Calculated properties

Calculations on Sc2Se (space group P4/nmm) with DFT-r2SCAN (remark: the magnetic order is undecided) yield a largest atomic moment of 0.44 μB, a magnetisation of 0.00 T, a size of the spin polarisation at Fermi level of 0.00 % and a lead of parallel spins over the best other order of -3 meV per magnetic atom. With DFT-r2SCAN, we obtain for FeAl (space group Imma) a largest atomic moment of 2.38 μB, a magnetisation of 0.00 T, a size of the spin polarisation at Fermi level of 0.00 % and a lead of parallel spins over the best other order of -44 meV per magnetic atom. In the lab, FeAl (Pm-3m) shows an ordered moment of 0 μB (for Fe). Calculations on Li2CoSiO4 (space group Pmn2_1) with r2SCAN+U yield a largest atomic moment of 2.51 μB, a magnetisation of 0.00 T and a lead of parallel spins over the best other order of -5 meV per magnetic atom. With DFT-r2SCAN, we obtain for Co8Pt3 (space group C2/m) a largest atomic moment of 2.09 μB, a magnetisation of 1.42 T, a size of the spin polarisation at Fermi level of 71 % and a lead of parallel spins over the best other order of 63 meV per magnetic atom.